compound	symmetry	case	method	calculated direct gap E$_g$,dir [eV]	observed
BaSbO$_3$	C2/m, monoclinic	at the lattice parameters of BaBiO$_3$	HSE06	2.761	unstrained BaSbO3 (breathing-distorted cubic perovskite, Fm-3m): smallest direct gap = 2.54 eV (powder, 300 K, diffuse reflectance spectroscopy)
MgNaPO$_4$	I-4, tetragonal	under 20 GPa pressure	r2SCAN+D3(BJ)-ATM+SOC	7.168	-
NaNCO	R3m, rhombohedral	-	LDA	4.497	-
delafossite CuScO$_2$	R-3m, rhombohedral	-	HSE06	3.684	optical gap = 3.88 eV (3-layer polytype, powder, UV-vis absorption spectra)
ordered LiNbSe$_{1.5}$Te$_{0.5}$	P3m1, trigonal	-	HSE06	1.193	-
ordered Sn$_{0.375}$Si$_{0.625}$	R3m, rhombohedral	under 4 GPa pressure	HSE06	0.691	-
CaBaPBr	R3m, rhombohedral	at the lattice parameters of BaCaPCl	WC	1.341	-
Sn$_2$ZrBa$_3$O$_9$	P-3m1, trigonal	-	HSE06	4.748	-